Calculated properties

* CHf4Mg2N in P-3m1, trigonal: DFT-HSE06 electronic density of states near the Fermi level (within about 0.2 eV) 0.376 states/eV per atom
* C3PbSi in R-3m, rhombohedral: DFT (LDA) electronic density of states near the Fermi level (within about 0.2 eV) 0.109 states/eV per atom
* Al6ScZr2 in P6/mmm, hexagonal: LAK electronic density of states near the Fermi level (within about 0.2 eV) 0.330 states/eV per atom
* CuRh2 in P-3m1, trigonal, in the IrRh2 lattice: SCAN electronic density of states near the Fermi level (within about 0.2 eV) 1.148 states/eV per atom, ⟨vF⟩ 3.848 10⁵ m/s
* Cu3Nb in P4/nmm, tetragonal, in the NbAu3 lattice: r²SCAN+SOC electronic density of states near the Fermi level (within about 0.2 eV) 0.690 states/eV per atom
* Ni2Pt3Ru in P3m1, trigonal: rMS-RPBEl electronic density of states near the Fermi level (within about 0.2 eV) 1.058 states/eV per atom, spin polarization near the Fermi level -28.09 %, largest local spin magnetic moment μ_spin 1.015 μB
* CoNiO2Te2 in P4mm, tetragonal, ε_biax = +2.4% in the (001) plane: DFT-PBEsol electronic density of states near the Fermi level (within about 0.2 eV) 0.696 states/eV per atom, spin polarization near the Fermi level 0.12 %, largest local spin magnetic moment μ_spin 0.527 μB, average in-plane stress (σxx + σyy)/2 (tensile > 0) 4.106 GPa
* diplatinum silicide in Fm-3m, cubic: DFT-HSE06 electronic density of states near the Fermi level (within about 0.2 eV) 0.446 states/eV per atom, ⟨vF⟩ 5.853 10⁵ m/s
* Ag3MoRu3Ta in P-6m2, hexagonal, in the TaMoRu3Pt3 lattice: DFT-PBEsol electronic density of states near the Fermi level (within about 0.2 eV) 0.790 states/eV per atom
* Al3RuTaTi in Amm2, orthorhombic: HSEsol electronic density of states near the Fermi level (within about 0.2 eV) 0.451 states/eV per atom
* ordered ZrCuAgIn0.5Al0.5 in P-4m2, tetragonal: DFT (LDA) electronic density of states near the Fermi level (within about 0.2 eV) 0.363 states/eV per atom
* LaSbAs in P-6m2: r²SCAN+D3(BJ) electronic density of states near the Fermi level (within about 0.2 eV) 0.585 states/eV per atom
* IrNb6Ni in Pm-3, cubic: SCAN electronic density of states near the Fermi level (within about 0.2 eV) 0.739 states/eV per atom
* cubic rhenium(VI) oxide in Pm-3m, cubic, uniaxially strained by +0.5% along [111]: r²SCAN+D3(BJ)-ATM electronic density of states near the Fermi level (within about 0.2 eV) 0.215 states/eV per atom, ⟨vF⟩ 8.877 10⁵ m/s, Drude plasma energy ħω_p averaged over directions 5.863 eV, bare in-plane plasma frequency ωp,ab 5.844 eV, bare c-axis plasma frequency ωp,c 5.902 eV, ρ × λ (directional average) 13.00 10⁻¹⁶ Ω m²; vs experiment: ReO3 (Pm-3m): plasma energy = 5.5 eV (by Drude analysis of optical data, on a bulk sample); unstrained ReO3 (Pm-3m): plasma energy = 5.5 eV
* AgSbSn2 in R3m, rhombohedral: DFT-r2SCAN electronic density of states near the Fermi level (within about 0.2 eV) 0.473 states/eV per atom, ⟨vF⟩ 8.737 10⁵ m/s, Drude plasma energy ħω_p averaged over directions 6.762 eV, bare in-plane plasma frequency ωp,ab 5.663 eV, bare c-axis plasma frequency ωp,c 8.545 eV, ρ × λ (directional average) 11.30 10⁻¹⁶ Ω m²
* CuHfIr in Cmcm, orthorhombic, ε_biax = -2.25% in the (010) plane: DFT-PBEsol electronic density of states near the Fermi level (within about 0.2 eV) 0.517 states/eV per atom, E_strain 15.52 meV/atom, average in-plane stress (σxx + σyy)/2 (tensile > 0) -7.238 GPa